DFT results

1. Y2S2BrI (space group Pmm2), on the lattice of Sc2S2BrI: rVV10 theoretical smallest direct gap 1.863 eV
2. ordered In0.75Ga0.25P0.75As0.25 (space group R3m): r2SCAN+D3(BJ)-ATM theoretical smallest direct gap 0.539 eV
3. anti-Ruddlesden-Popper Ca4Sb2O: evGW0@r2SCAN theoretical smallest direct gap 2.497 eV
4. ordered Sn0.25Si0.25Ge0.5 (space group Pmc21): DFT-HSE06 theoretical smallest direct gap 0.344 eV
5. SrMg2As2 (space group P-3m1), +4.5% uniaxial strain along [0001], other dimensions held: GW (G₀W₀@PBEsol) theoretical smallest direct gap 2.034 eV
6. GeTiO4 (space group Pmma), with the lattice vectors of HfTiO4: DFT-PBEsol theoretical smallest direct gap 1.991 eV
7. Na2ScAsS4 (space group P2/m): RS-DDH theoretical smallest direct gap 2.532 eV
8. Cs2TaOCl5 (space group I4mm): DFT-HSE06 theoretical smallest direct gap 4.203 eV, harmonic mean of the directional hole effective masses 2.196 m₀
9. ordered InP0.8As0.2 (space group I-4): DD-RSH-CAM theoretical smallest direct gap 1.108 eV
10. ordered Zr0.75Ti0.25S2 (space group R-3m), external pressure of 8 GPa: r2SCANh theoretical smallest direct gap 0.387 eV
11. Cd2MgSeTe2 (space group Imm2): MN15-L theoretical smallest direct gap 1.447 eV
12. Sr2ZnO2Cl2 (space group I4/mmm): HISS theoretical smallest direct gap 5.743 eV, harmonic mean of the directional hole effective masses 0.667 m₀, polycrystalline shear modulus in the Voigt-Reuss-Hill approximation 36.80 GPa, polycrystalline Young's modulus (Hill) 92.54 GPa, elastic stiffness constant C11 138.8 GPa, elastic stiffness constant C12 86.75 GPa
13. CaMn2Bi2 (space group I4/mmm), external pressure of 0.5 GPa: DFT-HSE06 theoretical smallest direct gap 0.973 eV, maximum atom-resolved spin moment 4.338 Bohr magnetons [measured: CaMn2Bi2 (trigonal CaAl2Si2-type, P-3m1) at ambient pressure: ordered moment 3.85 μB (for Mn, neutron diffraction)]
14. LiSr2O6I (space group R-3): DFT-HSE06 theoretical smallest direct gap 4.548 eV
15. SrBi2O4 (space group C2/m), -1.5% biaxial strain parallel to (100): rVV10 theoretical smallest direct gap 2.501 eV
16. ordered Sc0.75Al0.25N (space group R-3m): DFT-HSE06 theoretical smallest direct gap 2.659 eV
17. Hf3N4 (space group Fd-3m): DFT-r2SCAN theoretical smallest direct gap 1.449 eV [measured: Hf3N4 (I-43d): band gap 2.05 eV (soft X-ray absorption and emission spectroscopy)]
18. FrLuTe2 (space group P63/mmc): DD-r2SCANH theoretical smallest direct gap 2.776 eV
19. Al2GaB2P5 (space group Cm), uniaxial strain ∥ [010]: +4.5%, transverse dimensions constant: DSH theoretical smallest direct gap 1.617 eV
20. La2Pd2O5 (space group P42/m), +1.5% [001]/[110] shear strain: DFT-HSE06 theoretical smallest direct gap 2.965 eV
21. Na2N3I (space group P4/mbm): DFT-HSE06 theoretical smallest direct gap 4.342 eV
22. RbNbO3 (space group R3m), with the lattice vectors of KNbO3: DFT-HSE06 theoretical smallest direct gap 4.678 eV
23. GeS2 (space group P21/c): TPSSh theoretical smallest direct gap 3.502 eV
24. Mg3V2O8 (space group Cmce), +1.5% biaxial strain in (100), no Poisson relaxation: DFT-HSE06 theoretical smallest direct gap 4.917 eV [measured: unstrained Mg3V2O8 (Cmce): optical gap 3.85 eV (fundamental absorption boundary, optical absorption)]